sanmartinite (ZnWO4) by r²SCANh -> theoretical Eg (direct) 4.24 eV, density 7.96 g cm⁻³, formation energy ΔEcp relative to the most competing phases -56 meV/atom; vs experiment: density = 7.87 g/cm³
orthorhombic Co1 P1 S1 [Pca2_1, #29] by hybrid DFT (HSE06) -> theoretical Eg (direct) 2.57 eV
KHgF3 [Pm-3m] by hybrid DFT (HSE06) -> theoretical Eg (direct) 5.26 eV
tetragonal Ca2 Cs1 F6 K1 [P4/mmm, #123] by r²SCAN0 -> theoretical Eg (direct) 10.21 eV, density 3.44 g cm⁻³, formation energy ΔEcp relative to the most competing phases 17 meV/atom
rhombohedral Ca4 Mn3 O7 [R3, #146] by r²SCAN+U -> theoretical Eg (direct) 3.32 eV
Rb2AgYCl6 [Fm-3m] by hybrid DFT (HSE06) -> theoretical Eg (direct) 5.61 eV
rhombohedral Al1 H6 La1 [R-3m, #166] by hybrid DFT (HSE06) -> theoretical Eg (direct) 4.04 eV
HfTi2N3I3 [Pmmn] by hybrid DFT (HSE06) -> theoretical Eg (direct) 1.15 eV
rhombohedral F6 Hf1 Hg1 [R-3, #148] by hybrid DFT (HSE06) -> theoretical Eg (direct) 6.26 eV
tetragonal Br4 Cs2 Pd1 [P4/mmm, #123] by hybrid DFT (HSE06) -> theoretical Eg (direct) 2.78 eV
SrAlBO4 [I-4] by DFT (r2SCAN) -> theoretical Eg (direct) 5.66 eV
LiLaSe2 [R-3m] by hybrid DFT (HSE06) -> theoretical Eg (direct) 3.26 eV
hexagonal As4 Na4 Ra2 Sn1 [P6_1, #169] by r²SCAN+rVV10 -> theoretical Eg (direct) 0.62 eV
ThHfBr8 [C2] by hybrid DFT (HSE06) -> theoretical Eg (direct) 3.18 eV
orthorhombic As2 K1 Pd1 Rb1 [Cmcm, #63] by HSEsol -> theoretical Eg (direct) 1.77 eV, density 4.46 g cm⁻³, formation energy ΔEcp relative to the most competing phases -10 meV/atom
rhombohedral Cr1 F6 Rb1 [R-3, #148] by r²SCAN+U -> theoretical Eg (direct) 0.85 eV
hexagonal Na1 Nb1 S2 [P6_3/mmc, #194] by HSE06+D3 -> theoretical Eg (direct) 2.03 eV, density 4.47 g cm⁻³, formation energy ΔEcp relative to the most competing phases -111 meV/atom
tetragonal F6 Mn2 Ni1 [P4_2/mnm, #136] by r²SCAN+U -> theoretical Eg (direct) 3.85 eV
Rb2CuAuCl6 [I4/mmm] by hybrid DFT (HSE06) -> theoretical Eg (direct) 0.72 eV
4H-BaMnO3 by r²SCAN+U+rVV10 -> theoretical Eg (direct) 2.26 eV
CaZnF4 [I41/a] by r²SCAN0 -> theoretical Eg (direct) 9.03 eV, density 4.02 g cm⁻³, formation energy ΔEcp relative to the most competing phases 15 meV/atom
CrF2 [P21/c] by r²SCANh -> theoretical Eg (direct) 3.01 eV, density 3.84 g cm⁻³; vs experiment: density = 3.79 g/cm³ (298 K)
orthorhombic Cr1 F1 O3 V1 [Amm2, #38] by PBE+U -> theoretical Eg (direct) 1.27 eV
monoclinic Ba1 Li1 Se3 Y1 [P2_1/m, #11] by hybrid DFT (HSE06) -> theoretical Eg (direct) 2.24 eV
monoclinic Ca2 Hf1 Mo1 O6 [P2_1/c, #14] by r²SCAN+U -> theoretical Eg (direct) 1.58 eV
monoclinic Ba1 Be1 Ge2 S6 [C2, #5] by r²SCANh -> theoretical Eg (direct) 3.59 eV, density 3.01 g cm⁻³, formation energy ΔEcp relative to the most competing phases 94 meV/atom
hexagonal Te2 W1 [P6_3mc, #186] by hybrid DFT (HSE06) -> theoretical Eg (direct) 1.43 eV
monoclinic N4 Th1 Ti2 [P2/c, #13] by DFT (r2SCAN) -> theoretical Eg (direct) 1.96 eV
rhombohedral Bi1 O6 Ra2 Ta1 [R3, #146] by hybrid DFT (HSE06) -> theoretical Eg (direct) 5.29 eV, density 8.56 g cm⁻³, formation energy ΔEcp relative to the most competing phases 79 meV/atom
tetragonal Br1 La1 Te1 [P4/nmm, #129] by hybrid DFT (HSE06) -> theoretical Eg (direct) 1.16 eV
α-GeSe by hybrid DFT (HSE06) -> theoretical Eg (direct) 1.19 eV; vs experiment: smallest direct gap = 1.15 eV (single crystal, room-temperature absorption)
SnTa2MoS6 [P6322] by DFT (r2SCAN) -> theoretical Eg (direct) 0.76 eV